[rVV10] α-Bi2O3 (space group P21/c): length of lattice vector a = 5.978 Å, unit-cell edge length b = 8.191 Å, c = 7.528 Å, unit cell parameter beta = 112.31 deg; vs experimental value: a = 5.849, b = 8.164, c = 7.504 Å (alpha, monoclinic, 300 K, synchrotron powder XRD, on the paper's own axes)
[AM05] bütschliite K2CaC2O6: length of lattice vector a = 5.394 Å, c = 18.343 Å; vs experimental value: a = 5.382, c = 18.156 Å (bütschliite)
[r²SCAN0] beta-FeB: length of lattice vector a = 5.634 Å, unit-cell edge length b = 2.962 Å, c = 4.276 Å; vs experimental value: a = 5.501, b = 2.948, c = 4.06 Å (powder X-ray diffraction, on the paper's own axes)
[vdW-DF3-opt2] ThCr2Si2-type Pd2BaAs2: length of lattice vector a = 4.503 Å, c = 10.406 Å; vs experimental value: a = 4.486, c = 10.315 Å (high-temperature form, ThCr2Si2 type)
[HSE06+D3] Ga3Nb5 (space group I4/mcm): length of lattice vector a = 10.147 Å, c = 4.963 Å; vs experimental value: a = 10.301, c = 5.06 Å (diffraction structure refinement)
[vdW-DF-cx] Rb4GeP4S12 (space group C2/c): length of lattice vector a = 12.166 Å, unit-cell edge length b = 7.997 Å, c = 23.614 Å, unit cell parameter beta = 100.21 deg
[HSEsol] Ga4Pb4GeS12 (space group P-421c): length of lattice vector a = 12.650 Å, c = 6.088 Å; vs experimental value: a = 12.673, c = 6.128 Å
[LAK] Na3Li(SO4)2·6H2O (space group R3c): length of lattice vector a = 8.318 Å, c = 29.770 Å; vs experimental value: a = 8.44, c = 30.19 Å
[B3LYP] calcite-type FeBO3 (space group R-3c): length of lattice vector a = 4.650 Å, c = 14.687 Å; vs experimental value: a = 4.626, c = 14.496 Å (calcite structure)
[RPBE] alpha-ThSi2-type LaSi2: length of lattice vector a = 4.376 Å, c = 13.950 Å; vs experimental value: a = 4.305, c = 13.84 Å
[r²SCAN+rVV10] body-centered cubic W: length of lattice vector a = 3.161 Å; vs experimental value: a = 3.16 Å (bcc, 298 K)
[HSE06+D3] Bi2SrO6 (space group P-31m): length of lattice vector a = 5.514 Å, c = 5.258 Å; vs experimental value: a = 5.541, c = 5.34 Å (diffraction)
[DFT (PBEsol)] chalcopyrite ZnGeAs2: length of lattice vector a = 5.657 Å, c = 11.182 Å; vs experimental value: a = 5.67 Å (chalcopyrite, X-ray diffraction)
[r²SCAN0] Tl2TeBr6 (space group P4/mnc): length of lattice vector a = 7.420 Å, c = 11.066 Å; vs experimental value: a = 7.468 Å (X-ray powder diffraction)
[B3LYP] Cs3As (space group P63cm): length of lattice vector a = 11.298 Å, c = 11.563 Å; vs experimental value: a = 10.783, c = 11.147 Å (single crystal, 293 K, single-crystal X-ray diffraction)
[rVV10] Sn2ZnK2Se6 (space group P4/ncc): length of lattice vector a = 8.212 Å, c = 19.907 Å; vs experimental value: a = 8.151, c = 19.57 Å (293 K, diffraction)
[rVV10] Sc5Si3 (space group P63/mcm): length of lattice vector a = 7.898 Å, c = 5.827 Å; vs experimental value: a = 7.861, c = 5.812 Å (Mn5Si3 type)
[DFT (PBEsol)] Ti4BaO9 (space group Pmmn): length of lattice vector a = 3.771 Å, unit-cell edge length b = 14.510 Å, c = 6.298 Å; vs experimental value: a = 3.794, b = 14.527, c = 6.293 Å (on the paper's own axes)
[B3LYP] gamma-CuBr (space group F-43m): length of lattice vector a = 5.844 Å; vs experimental value: a = 5.68 Å (cubic)
[AM05] Ga4Mn (space group Im-3m): length of lattice vector a = 5.515 Å; vs experimental value: a = 5.596 Å (cubic PtHg4 type, 300 K, powder X-ray diffraction)
[HSEsol] TiCu2Rb2S4 (space group P42/mcm): length of lattice vector a = 5.560 Å, c = 13.109 Å; vs experimental value: a = 5.605, c = 13.154 Å (153 K, X-ray diffraction)
[rVV10] B20 ReSi: length of lattice vector a = 4.832 Å; vs experimental value: a = 4.775 Å (powder)
[HSEsol] B27-TiB: length of lattice vector a = 6.038 Å, unit-cell edge length b = 3.019 Å, c = 4.510 Å; vs experimental value: a = 6.14, c = 4.57 Å (polycrystal, Debye-Scherrer X-ray powder diffraction, on the paper's own axes)
[revPBE] K3Ta2AsS11 (space group Cc) (remark: it relaxed far from the starting structure): length of lattice vector a = 14.804 Å, unit-cell edge length b = 14.394 Å, c = 10.141 Å, unit cell parameter beta = 99.16 deg
[hybrid DFT (HSE06)] defect chalcopyrite CdIn2Te4 (space group I-4): length of lattice vector a = 6.364 Å, c = 12.540 Å; vs experimental value: a = 6.205, c = 12.4 Å (thiogallate)
[optB86b-vdW] orthorhombic CaGeO3 perovskite: length of lattice vector a = 5.328 Å, unit-cell edge length b = 7.488 Å, c = 5.285 Å; vs experimental value: a = 5.261, b = 5.27, c = 7.447 Å (orthorhombic GdFeO3-type perovskite, single crystal, 300 K, Pbnm setting, single-crystal X-ray diffraction, on the paper's own axes)
[B3LYP] CuP2 (space group P21/c): length of lattice vector a = 5.870 Å, unit-cell edge length b = 4.910 Å, c = 7.712 Å, unit cell parameter beta = 111.79 deg; vs experimental value: a = 5.8, b = 4.806, c = 7.526 Å (X-ray diffraction, on the paper's own axes)
[rVV10] lakargiite (ZrCaO3): length of lattice vector a = 5.817 Å, unit-cell edge length b = 8.080 Å, c = 5.621 Å; vs experimental value: a = 4.02 Å (perovskite, pseudocubic cell, on the paper's own axes)
[r²SCAN+D3] CsCl-type TmAu (space group Pm-3m): length of lattice vector a = 3.501 Å; vs experimental value: a = 3.516 Å (CsCl type, 298 K)
[RPBE] rock-salt TmTe, 4f states included as valence states: length of lattice vector a = 6.399 Å; vs experimental value: a = 6.346 Å
[optB88-vdW] Ba3Tb2P4S16 (space group Pbcn): length of lattice vector a = 19.152 Å, unit-cell edge length b = 10.290 Å, c = 12.671 Å; vs experimental value: a = 19.113, b = 10.261, c = 12.616 Å (293 K, diffraction, on the paper's own axes)
[LAK] antifluorite Be2B: length of lattice vector a = 4.571 Å; vs experimental value: a = 4.67 Å (cubic)